Calculated properties

[r²SCAN] galena (PbS) (Fm-3m): formation enthalpy = -0.67 eV per atom [measured: formation enthalpy -100 kJ/mol (298 K)]
[r2SCAN+rVV10] K4TiSe4 (Pnma): total magnetic moment per atom = 0.00 μB/atom
[r²SCAN] chalcopyrite CuGaS2 (I-42d): volume per atom = 18.6 A^3/atom [measured: volume 18.72 Å³/atom (diffraction)]
[r2SCAN+rVV10 with independent particles and HSE06's gap] Cu2WTe4 (I-42m): independent-particle electronic dielectric constant = 11.50, spread of the absorption onset energy E_onset between polarisations = 0.41 eV, α(589 nm) = 29.73 per μm
[r2SCAN+rVV10] PbHg2S2Br2 (I212121): crystal density = 6.64 g/cc, ΔE vs. competing phases = 45 meV per atom, cohesion energy = 2.50 eV per atom
[r2SCAN+rVV10] NaLiS (Pnma): total magnetic moment per atom = 0.00 μB/atom
[r2SCAN+rVV10] Pb2PdMo2Se4 (P-3m1): total magnetic moment per atom = 0.00 μB/atom
[HSE] K6PdTe2 (P-62m): calculated minimum direct energy gap = 1.88 eV
[r²SCAN] TiNbRe2 (Fm-3m): volume per atom = 15.6 A^3/atom
[r2SCAN+rVV10] KCuH2 (I4/mcm): total magnetic moment per atom = 0.00 μB/atom
[isotropic Eliashberg theory in PBEsol] ScCu2Al (Fm-3m): superconducting critical temperature T_c from the isotropic Eliashberg equations = 0.0 K
[time-dependent LDA] Y2In (P63/mmc): main EELS peak energy (TDDFT) = 12.6 eV
[r²SCAN] K2Ba2Pt (P-3m1): crystal density = 3.18 g/cc, ΔE vs. competing phases = 8 meV per atom, cohesion energy = 2.72 eV per atom, D(E_F) = 0.63 per eV per atom
[r²SCAN] Li3PH2 (R3c): dn_avg/dP = 26.05 10⁻³ per GPa, maximum stress-optic coefficient = 30.96 per TPa, maximum M_2 (longitudinal acoustic mode) = 19.76 10⁻¹⁵ s³/kg, max. Brillouin FOM (n⁷p²/ρv) = 1407.5 10⁻⁹ m² s/kg
[r²SCAN] LiIrZnAl (F-43m): ρ_ph(300 K) along the best-conducting direction (r2SCAN) = 6.63 micro-ohm cm, r2SCAN electrical resistivity anisotropy ratio (max/min) = 1, r2SCAN electron-phonon resistivity at 77 K in the Ziman approximation = 1.09 micro-ohm cm, temperature coefficient of the phonon-limited resistivity at 300 K in r2SCAN = 0.37 % per K, Drude relaxation time at 300 K (r2SCAN) = 13.2 fs, Drude plasma frequency calculated with r2SCAN = 7.49 eV
[r²SCAN] K2ScReO6 (P4mm) (remark: without LO-TO splitting): ω_max(Γ) = 882 cm-1